Simulation summary

Compound	Symmetry	System	Functional	Remark	Result	expt.
intermetallic UPdSn	P6₃/mmc, No. 194	-	LDA+SOC	-	net magnetic moment μ 0.69 μB per atom	-
ordered In₀.₄Ga₀.₆P₀.₆Sb₀.₄	R3m, No. 160	-	WC	doubtful: it includes the strain energy of another functional's geometry	heat of formation -0.14 eV per atom	-
intermetallic Zr₂MnZn	P4/mmm, No. 123	-	DFT (LDA)	-	electronic DOS in a window of about ±0.2 eV centered on the Fermi energy 0.766 states/eV per atom; average band velocity magnitude at E_F 3.526 10⁵ m/s	-
SnGe₁₂Si	R3m, No. 160	6 GPa	DFT (r2SCAN)	-	unit cell dimension a 3.947 angstrom; c 67.82 angstrom; density ρ 5.544 g/cm3; ⟨d_NN⟩ 2.399 angstrom; shortest Ge–neighbor distance in the first coordination shell 2.351 angstrom; maximum first-shell bond length around germanium 2.574 angstrom	-
intermetallic Sc₅Ga₄	C2/m, No. 12	-	DFT (r2SCAN)	-	density ρ 4.738 g/cm3; ⟨d_NN⟩ 2.732 angstrom; unit cell dimension a 10.48 angstrom; b-axis length 4.489 angstrom; c 9.084 angstrom; conventional-cell β 124.3 °	-
C₁₀H₁₀Cl₂CdN₆O₂	P-1, No. 2	3 GPa	rVV10	-	atomic volume 9.6 Å³ per atom	-
BaCaCuZn₄Ge₃	P-4m2, No. 115	under biaxial strain of +3% in the (001) plane	DFT (r2SCAN)	-	perpendicular strain ε_⊥ along the (001) normal -2.987 %	-
LiLa₂RuO₆ (lithium lanthanum ruthenium oxide)	C2/m, No. 12	-	DFT (r2SCAN)	-	atomic volume 12.1 Å³ per atom	LiLa2RuO6 (P21/c): volume = 12.20 Å³/atom (diffraction)
HfNbMoS₆ (hafnium niobium molybdenum sulfide)	R3, No. 146	-	hybrid DFT (HSE06)	not the ground state	electronic DOS in a window of about ±0.2 eV centered on the Fermi energy 0.072 states/eV per atom; DOS spin polarization near E_F 57.89 %; max. atomic spin moment m_s 2.060 μB	-
InSb₃S₃Te₃	Pm, No. 6	-	evGW0@r2SCAN	-	calculated E_g (direct) 0.909 eV	-
AlTeS	P21/c	-	DFT (r2SCAN)	doubtful	electronic DOS in a window of about ±0.4 eV centered on the Fermi energy 0.179 states/eV per atom	-
TiNb₂AlC₂ (titanium niobium aluminum carbide)	P6₃/mmc, No. 194	-	hybrid DFT (HSE06)	-	lowest Γ-point phonon frequency excluding acoustic modes (imaginary reported as negative) 77.22 cm-1	-
RhCo2Pt2Al5	P4/mmm	-	hybrid DFT (HSE06)	doubtful	heat of formation -0.95 eV per atom	-
BaCaHgP₂ (barium calcium mercury phosphide)	Cmc2₁, No. 36	-	SG4	-	electron effective mass 0.18 m0	-
intermetallic SrAg₃	R-3m, No. 166	-	DFT (PBEsol)	-	electronic DOS in a window of about ±0.2 eV centered on the Fermi energy 0.357 states/eV per atom; average band velocity magnitude at E_F 8.486 10⁵ m/s	-
CuAl₄Sb₄Te	Cm, No. 8	-	PET-OMAD-S (machine-learned potential)	-	bulk modulus K 51 GPa	-
intermetallic Nb₂MnRu₃	P4/mmm, No. 123	-	DFT (PBEsol)	not the ground state	electronic DOS in a window of about ±0.2 eV centered on the Fermi energy 0.636 states/eV per atom; DOS spin polarization near E_F 13.15 %; max. atomic spin moment m_s 3.522 μB; MAE (positive for easy axis) -0.035 meV/atom; magnetocrystalline anisotropy constant K (K > 0 for an easy axis) -0.381 MJ/m³; local orbital moment on the most magnetic species 0.020 μB	-
intermetallic Sc₂Rh₄TlAl	P4/mmm, No. 123	-	HSEsol	-	electronic DOS in a window of about ±0.2 eV centered on the Fermi energy 0.121 states/eV per atom; Voigt–Reuss–Hill shear modulus 95.25 GPa; VRH-averaged elastic modulus E 243.9 GPa; elastic modulus C11 310.8 GPa; elastic modulus C12 105.6 GPa; elastic modulus C13 136.5 GPa	-
ordered LuW₀.₅Mo₀.₅	P4mm, No. 99	under biaxial strain of -3% in the (100) plane	PBEsol+DMFT	-	maximum long-time d-shell magnetic moment in the paramagnetic phase 0.083 μB; maximum equal-time d-shell moment 1.731 μB; quasi-particle mass in units of the bare band mass 1.032	-
AgCu₂I₄ (silver copper iodide)	P-42m, No. 111	under biaxial strain of +1% in the (110) plane	hybrid DFT (HSE06)	-	calculated band gap 0.00 eV	-
Pd₃CuO (palladium copper oxide)	Pm-3m, No. 221	-	PET-OMat-S (machine-learned potential)	-	bulk modulus K 134 GPa	-
tetradymite-type Bi₂Te₂Se	-	+0.75% strain applied along the [1-100] axis	MACE-MPA-0+D3(BJ) (machine-learned potential)	-	atomic volume 32.1 Å³ per atom	-
CsYHgSe₃ (cesium yttrium mercury selenide)	Cmcm, No. 63	-	vdW-DF-C09	-	electron effective mass 0.22 m0	-
Zr₂IrNi₃Si₄ (zirconium iridium nickel silicide)	P-4m2, No. 115	under biaxial strain of -0.5% in the (001) plane	hybrid DFT (HSE06)	-	calculated band gap 0.00 eV	-